First-principles data

Ti2RhNi (No. 123)
functional: PET-OMat-S (machine-learned potential)
compression modulus: 169 GPa

BeMgCd2Te2Se2 (Cmm2)
functional: PBEsol
compression modulus: 49 GPa

Zr3Te2Se (R32)
functional: PBEsol
compression modulus: 112 GPa

scheelite-type YAsO4 (I41/a)
functional: PBEsol
compression modulus: 156 GPa
experiment: bulk modulus 149 GPa (powder, 295 K, synchrotron XRD in a diamond-anvil cell)

PtNiAgAl3 (No. 99)
functional: HSE06
compression modulus: 142 GPa

BaMgAl3 (No. 119)
functional: HISS
compression modulus: 49 GPa

CdP4 (cadmium tetraphosphide) (No. 14)
functional: PET-OMAD-S (machine-learned potential)
compression modulus: 61 GPa

Sc2C (discandium carbide) (No. 227)
functional: r²SCAN
compression modulus: 89 GPa

Ba2AuO2F (No. 166)
functional: PBEsol
compression modulus: 47 GPa

Y6CrIn2N3 (C2/m)
functional: MACE-MPA-0 (machine-learned potential)
compression modulus: 77 GPa

Al3BN2P2 (No. 115)
functional: PBEsol
compression modulus: 152 GPa

Gd3RhZn2 (No. 123)
functional: HSE06
compression modulus: 69 GPa

Cs4SSe (R-3m)
functional: PBEsol
compression modulus: 15 GPa

LaAgOS (lanthanum silver oxysulfide) (No. 129)
functional: PET-OMAD-S (machine-learned potential)
compression modulus: 79 GPa

Ca2GaSbO6 (No. 12)
functional: SevenNet-0+D3(BJ) (machine-learned potential)
compression modulus: 159 GPa

Hf2CN4 (No. 164)
functional: LDA
compression modulus: 192 GPa

YRuRhAs2 (I-4m2)
functional: PBEsol
compression modulus: 149 GPa

NaBiSe2 (No. 160)
functional: PBEsol
compression modulus: 38 GPa

ordered ZnS0.25Se0.25Te0.5 (No. 121)
functional: PBEsol
compression modulus: 59 GPa

Ta4W4CuRu (Cmmm)
functional: MACE-MPA-0 (machine-learned potential)
compression modulus: 263 GPa

RbCdInF6 (No. 149)
functional: PBEsol
compression modulus: 27 GPa

Na2HfTeO6 (No. 148)
functional: CAM-B3LYP+SOC
compression modulus: 154 GPa

Sr4SeTeS2 (Cmmm)
functional: HISS+SOC
compression modulus: 46 GPa

Ba2Ni3Ga (No. 25)
functional: HSE06
compression modulus: 51 GPa